DFT results

compound & symmetry & system & functional & remark & net spin moment [μB per atom] & measured \\
\hline
tetragonal Y$_2$Fe$_2$O$_5$ & P4$_2$/m, no. 84 & - & DFT (r2SCAN) & - & 0.89 & - \\
triclinic Mn$_5$FePt$_2$Ni$_8$ & P$\bar{1}$, no. 2 & -1% biaxial strain in the (001) plane & DFT (r2SCAN) & - & 1.78 & - \\
orthorhombic VFeIrNi & Pmmm, no. 47 & -1% biaxial strain in the (001) plane & DFT-LDA & doubtful & 0.36 & - \\
monoclinic CoMnVS$_4$ & Cm, no. 8 & spins up-up-down & HSEsol & - & 0.11 & - \\
orthorhombic Mn$_4$NbPtC$_2$ & Immm, no. 71 & - & DFT (PBEsol) & - & 0.17 & - \\
Ba3FeSn2O9 & P-3m1 & - & LAK & - & 0.27 & - \\
tetragonal Y$_2$Mn$_3$FeSi$_4$ & P$\bar{4}$m2, no. 115 & - & DFT (r2SCAN) & - & 0.77 & - \\
Ba2FeNbO6 & Fm-3m & - & DFT-LDA & - & 0.47 & - \\
tetragonal TiMnCo$_6$ & P4/mmm, no. 123 & +1.5% biaxial strain in the (001) plane, other dimensions held & DFT-LDA & - & 0.00 & - \\
tetragonal LiFeS$_2$ & I4$_1$/amd, no. 141 & - & WC & - & 0.62 & - \\
trigonal Fe$_7$Co$_2$ & P$\bar{3}$m1, no. 164 & +1.5% biaxial strain in the (0001) plane, other dimensions held & DFT (PBEsol) & - & 2.32 & - \\
trigonal Li$_2$MoF$_6$ & P312, no. 149 & - & hybrid DFT (HSE06) & - & 0.22 & - \\
tetragonal Pd$_6$RhCr & P4/mmm & (110) plane strained biaxially by -3% & DFT (PBEsol) & doubtful & 0.00 & - \\
orthorhombic GdY$_2$Ag$_3$In$_3$ & Amm2, no. 38 & +1% biaxial strain in the (001) plane, other dimensions held & DFT (r2SCAN) & - & 0.80 & - \\
monoclinic CdMnS$_2$ & Cm, no. 8 & +1% biaxial strain in the (100) plane, other dimensions held & DFT (PBEsol) & - & 0.00 & - \\
trigonal HfZrFe$_4$ & P$\bar{3}$m1, no. 164 & - & hybrid DFT (HSE06) & - & 1.34 & - \\
CrTe2 & C2/m & on the lattice of VTe2 & rev-vdW-DF2 & - & 0.78 & unstrained CrTe2 (P-3m1): saturation moment per atom = 0.5667 μB \\
KCdCrBr6 & P312 & - & HLE17 & - & 0.33 & - \\
Fe2Co5Zn & I4/mmm & - & optPBE-vdW & - & 1.63 & - \\
Ni9AuSn2 & P4/mmm & - & TM & - & 0.19 & - \\
orthorhombic CrAs$_2$ & Pnnm, no. 58 & spins up-up-down-down & TM & - & 0.00 & - \\
tetragonal LaEuMn$_2$O$_6$ & P4/mmm, no. 123 & - & DFT (r2SCAN) & - & 1.40 & - \\
orthorhombic CeAuOS & Cmme, no. 67 & - & DFT (r2SCAN) & - & 0.24 & - \\
orthorhombic Mg$_2$MnSe$_3$ & Imm2, no. 44 & spins 120° spiral & DFT-LDA & - & 0.00 & - \\
H4MnAs3NS6 & R3 & +2.25% biaxial strain in the (0001) plane, other dimensions held & DFT (r2SCAN) & - & 0.33 & - \\
Ba2FePbO6 & Fm-3m & - & LDA+SOC & not the ground state & 0.34 & - \\
trigonal PbMoF$_6$ & P312, no. 149 & -3% uniaxial strain along [0001] & PBEsol+SOC & - & 0.25 & - \\
hexagonal RbFeI$_3$ & P6$_3$/mmc, no. 194 & spins up-up-down-down & DFT (r2SCAN) & - & 0.00 & - \\
monoclinic CoPtAl$_2$ & P2$_1$, no. 4 & +1.5% uniaxial strain along [100] & hybrid DFT (HSE06) & - & 0.29 & - \\
BaCrS2 & P4/nmm & +3% biaxial strain in the (001) plane & WC & - & 1.00 & - \\
triclinic Cr$_4$Al$_{11}$ & P$\bar{1}$, no. 2 & at 8 GPa & SOGGA & doubtful: the cells may differ in a second way, such as a distortion that only some of them made, so their differences needn't come from the stated change & 0.00 & - \\
tetragonal MnCu$_4$S$_5$ & I$\bar{4}$, no. 82 & +2% biaxial strain in the (001) plane, other dimensions held & DFT (PBEsol) & doubtful: the smearing may have much effect on the result & 0.11 & - \\